First-principles data

IrNbHf2O8 (space group Cmm2, No. 35) by r2SCAN meta-GGA => cell length a 6.751 Å, lattice parameter b 6.768 Å, length of lattice vector c 6.288 Å, crystal density 8.902 g/cm3, nearest-neighbor distance averaged over all atoms 2.014 Å
Al5P3As2 (space group Imm2, No. 44) by r2SCAN meta-GGA => cell length a 3.928 Å, lattice parameter b 19.63 Å, length of lattice vector c 5.550 Å, crystal density 2.931 g/cm3, nearest-neighbor distance averaged over all atoms 2.387 Å
chalcopyrite CdSnAs2 (space group I-42d), +3% uniaxial strain along [110] by r2SCAN meta-GGA => cell length a 6.236 Å, length of lattice vector c 11.81 Å, crystal density 5.511 g/cm3, nearest-neighbor distance averaged over all atoms 2.634 Å, shortest As–X distance (X in the first shell) 2.625 Å, longest As bond length in the first coordination shell 2.687 Å; vs measured: unstrained CdSnAs2 (chalcopyrite, I-42d): a = 6.084, c = 11.916 Å, density = 5.72 g/cm³
Ga5P3As2 (space group Cm, No. 8), pressure: 3 GPa by GGA-PBEsol => cell length a 12.80 Å, lattice parameter b 3.862 Å, length of lattice vector c 9.455 Å, crystal density 4.827 g/cm3, nearest-neighbor distance averaged over all atoms 2.345 Å, shortest P–X distance (X in the first shell) 2.325 Å
In2Ni3Se2 (space group R-3m, No. 166), pressure: 8 GPa by r2SCAN meta-GGA => cell length a 5.269 Å, length of lattice vector c 13.83 Å, crystal density 8.445 g/cm3, nearest-neighbor distance averaged over all atoms 2.378 Å, shortest Se–X distance (X in the first shell) 2.250 Å, longest Se bond length in the first coordination shell 2.250 Å; vs measured: In2Ni3Se2 (R-3m) at ambient pressure: a = 5.414, c = 14.202 Å (293 K, X-ray diffraction)
In2Ir2B (space group Immm, No. 71), pressure: 4.5 GPa by r2SCAN meta-GGA => cell length a 3.288 Å, lattice parameter b 5.554 Å, length of lattice vector c 8.509 Å, crystal density 13.36 g/cm3, nearest-neighbor distance averaged over all atoms 2.389 Å, shortest Ir–X distance (X in the first shell) 2.111 Å
Al3P2As (space group P3m1, No. 156) by GGA-PBEsol => cell length a 3.915 Å, length of lattice vector c 9.589 Å, crystal density 2.842 g/cm3, nearest-neighbor distance averaged over all atoms 2.381 Å
β-zirconium molybdate by r2SCAN meta-GGA => cell length a 11.48 Å, lattice parameter b 7.921 Å, length of lattice vector c 7.480 Å, crystal density 4.748 g/cm3, nearest-neighbor distance averaged over all atoms 1.828 Å, conventional unit cell angle β 122.3 deg; vs measured: a = 11.424, b = 7.93, c = 7.461 Å (single crystal, 293 K, single-crystal X-ray diffraction, on the paper's own axes), density = 4.771 g/cm³ (monoclinic, powder, X-ray density, X-ray diffraction)
double perovskite Ba2ScNbO6 (space group Fm-3m), at 4 GPa by r2SCAN meta-GGA => cell length a 8.180 Å, crystal density 6.170 g/cm3, nearest-neighbor distance averaged over all atoms 2.181 Å, shortest Sc–X distance (X in the first shell) 2.102 Å, longest Sc bond length in the first coordination shell 2.102 Å, relative change in volume ΔV/V0 -2.324 %; vs measured: Ba2ScNbO6 (Fm-3m) at ambient pressure: a = 8.234 Å (X-ray powder diffraction)
MoMgN2 (space group P63/mmc, No. 194), [11-20] axis strained uniaxially by +0.8% by r2SCAN meta-GGA => cell length a 2.912 Å, length of lattice vector c 10.51 Å, crystal density 6.348 g/cm3, nearest-neighbor distance averaged over all atoms 2.123 Å, shortest N–X distance (X in the first shell) 2.116 Å, longest N bond length in the first coordination shell 2.154 Å; vs measured: unstrained MoMgN2 (P63/mmc): a = 2.924 Å (powder XRD)
GaMnGe (space group Fmmm, No. 69) by r2SCAN meta-GGA => cell length a 5.667 Å, lattice parameter b 5.670 Å, length of lattice vector c 11.76 Å, crystal density 6.935 g/cm3, nearest-neighbor distance averaged over all atoms 2.528 Å, mean Ga–neighbor distance (9 nearest neighbors) 2.710 Å
Bi2SrO6 (space group P-31m, No. 162) by r2SCAN meta-GGA => cell length a 5.571 Å, length of lattice vector c 5.366 Å, crystal density 6.926 g/cm3, nearest-neighbor distance averaged over all atoms 2.163 Å; vs measured: a = 5.541, c = 5.34 Å (diffraction)
Sr3PCl3 (space group Pm-3m, No. 221) by r2SCAN meta-GGA => cell length a 6.027 Å, crystal density 3.035 g/cm3, nearest-neighbor distance averaged over all atoms 3.014 Å
AlGa3N4 (space group R3m, No. 160), [11-20] axis strained uniaxially by +0.8% by HSE06 hybrid DFT => cell length a 3.157 Å, length of lattice vector c 30.91 Å, crystal density 5.428 g/cm3, nearest-neighbor distance averaged over all atoms 1.923 Å, shortest Ga–X distance (X in the first shell) 1.938 Å, longest Ga bond length in the first coordination shell 1.959 Å
wurtzite indium antimonide, -3% isotropic strain within the (0001) plane by r2SCAN meta-GGA => cell length a 4.486 Å, length of lattice vector c 7.726 Å, crystal density 5.835 g/cm3, nearest-neighbor distance averaged over all atoms 2.788 Å, shortest In–X distance (X in the first shell) 2.788 Å, longest In bond length in the first coordination shell 2.831 Å; vs measured: InSb (P63mc): a = 4.571, c = 7.522 Å (nanostructure, X-ray diffraction); unstrained InSb (F-43m): density = 5.775 g/cm³ (298 K)
SnFeMnTa (space group F-43m, No. 216) by r2SCAN meta-GGA => cell length a 6.093 Å, crystal density 12.05 g/cm3, nearest-neighbor distance averaged over all atoms 2.638 Å
PbCdS2 (space group P4/mmm, No. 123) by r2SCAN meta-GGA => cell length a 4.054 Å, length of lattice vector c 5.729 Å, crystal density 6.766 g/cm3, nearest-neighbor distance averaged over all atoms 2.864 Å
SnGeSSe (space group R3m, No. 160), pressure: 0.5 GPa by r2SCAN meta-GGA => cell length a 3.979 Å, length of lattice vector c 21.17 Å, crystal density 5.190 g/cm3, nearest-neighbor distance averaged over all atoms 2.678 Å, shortest Ge–X distance (X in the first shell) 2.657 Å, longest Ge bond length in the first coordination shell 3.032 Å
IrPtO4 (space group Cmmm) by r2SCAN meta-GGA => cell length a 6.404 Å, lattice parameter b 6.379 Å, length of lattice vector c 3.164 Å, crystal density 11.59 g/cm3, nearest-neighbor distance averaged over all atoms 1.973 Å, mean Ir–neighbor distance (6 nearest neighbors) 1.982 Å
NaSr2InBr6 (space group R3) by r2SCAN meta-GGA => cell length a 7.835 Å, length of lattice vector c 20.68 Å, crystal density 3.590 g/cm3, nearest-neighbor distance averaged over all atoms 3.039 Å, mean Br–neighbor distance (4 nearest neighbors) 3.116 Å
NbOCl2Br (space group C2/m, No. 12) by r²SCAN+D3(BJ) => cell length a 13.10 Å, lattice parameter b 3.799 Å, length of lattice vector c 11.30 Å, crystal density 3.585 g/cm3, nearest-neighbor distance averaged over all atoms 2.218 Å, conventional unit cell angle β 121.2 deg
Ru2SrGe2 (space group I4/mmm, No. 139) by r2SCAN meta-GGA => cell length a 4.320 Å, length of lattice vector c 10.33 Å, crystal density 7.497 g/cm3, nearest-neighbor distance averaged over all atoms 2.617 Å, mean Ge–neighbor distance (4 nearest neighbors) 2.429 Å
Bi2SrO4 (space group C2/m, No. 12), +1.5% isotropic strain within the (100) plane by r²SCAN+D3(BJ) => cell length a 19.16 Å, lattice parameter b 4.393 Å, length of lattice vector c 6.121 Å, crystal density 7.367 g/cm3, nearest-neighbor distance averaged over all atoms 2.121 Å, shortest Bi–X distance (X in the first shell) 2.008 Å; vs measured: Bi2SrO4 (C2/m): a = 19.301, b = 4.356, c = 6.105 Å (X-ray powder diffraction, on the paper's own axes); unstrained Bi2SrO4 (C2/m): density = 7.392 g/cm³ (from XRD lattice parameters)
Zn5S3Se2 (space group I-4m2) by r2SCAN meta-GGA => cell length a 3.891 Å, length of lattice vector c 27.46 Å, crystal density 4.641 g/cm3, nearest-neighbor distance averaged over all atoms 2.373 Å
rock salt sodium bromide (space group Fm-3m, No. 225), pressure: 6 GPa by GGA-PBEsol => cell length a 5.583 Å, crystal density 3.928 g/cm3, nearest-neighbor distance averaged over all atoms 2.791 Å, shortest Na–X distance (X in the first shell) 2.791 Å, longest Na bond length in the first coordination shell 2.791 Å, relative change in volume ΔV/V0 -16.49 %; vs measured: NaBr (Fm-3m) at ambient pressure: a = 5.97 Å (298 K); NaBr (NaCl structure, Fm-3m) at ambient pressure: density = 3.2 g/cm³
W2Mo2Te5Se3 (space group Pm) by rVV10 => cell length a 6.070 Å, lattice parameter b 3.517 Å, length of lattice vector c 13.98 Å, crystal density 7.981 g/cm3, nearest-neighbor distance averaged over all atoms 2.659 Å, conventional unit cell angle β 91.17 deg
Au3Ni (space group P4/mmm, No. 123), -4.5% isotropic strain within the (001) plane by r2SCAN meta-GGA => cell length a 2.793 Å, length of lattice vector c 7.983 Å, crystal density 17.33 g/cm3, nearest-neighbor distance averaged over all atoms 2.688 Å, shortest Au–X distance (X in the first shell) 2.653 Å, longest Au bond length in the first coordination shell 2.971 Å
AlCdCuS3 (space group Cm, No. 8) by r2SCAN meta-GGA => cell length a 12.81 Å, lattice parameter b 3.835 Å, length of lattice vector c 5.529 Å, crystal density 4.046 g/cm3, nearest-neighbor distance averaged over all atoms 2.301 Å, conventional unit cell angle β 115.4 deg
Al2GaN3 (space group Immm, No. 71), pressure: 2 GPa by r2SCAN meta-GGA => cell length a 2.893 Å, lattice parameter b 4.092 Å, length of lattice vector c 8.684 Å, crystal density 5.354 g/cm3, nearest-neighbor distance averaged over all atoms 2.020 Å, shortest Al–X distance (X in the first shell) 2.007 Å
Pd2B (space group Pnnm, No. 58), [001] axis strained uniaxially by -1% by r2SCAN meta-GGA => cell length a 4.725 Å, lattice parameter b 5.156 Å, length of lattice vector c 3.115 Å, crystal density 9.789 g/cm3, nearest-neighbor distance averaged over all atoms 2.104 Å, shortest Pd–X distance (X in the first shell) 2.104 Å; vs measured: Pd2B (Pnnm): a = 4.692, b = 5.127, c = 3.11 Å (diffraction, on the paper's own axes); unstrained Pd2B (anti-CaCl2 type, Pnnm): density = 9.93 g/cm³ (calculated from lattice constants, X-ray)
CaRhGe3 (space group I4mm) by r2SCAN meta-GGA => cell length a 4.382 Å, length of lattice vector c 10.05 Å, crystal density 6.209 g/cm3, nearest-neighbor distance averaged over all atoms 2.570 Å
Ga2Ag2LaSr (space group P-3m1, No. 164), [11-20] axis strained uniaxially by +1.2% by r2SCAN meta-GGA (remark: doubtful: the k-mesh, or the interpolation on it, may be too coarse) => cell length a 4.672 Å, length of lattice vector c 7.979 Å, longest Sr bond length in the first coordination shell 3.989 Å, mean ε_trans -0.729 %